Within r2SCAN meta-GGA, GdVWO6 (P21) is found to have a largest local moment of 6.86 Bohr magnetons, a magnetization of 0.00 T and an energy change from FM to the most stable non-FM ordering of -10 meV per magnetic atom.
Within DFT (PBE), rutile HfO$_2$ (P4$_2$/mnm, no. 136) is found to have an atomic volume of 12.8 Å³/atom. Experiment gives HfO2 (P21/c) a volume of 11.53 Å³/atom (diffraction).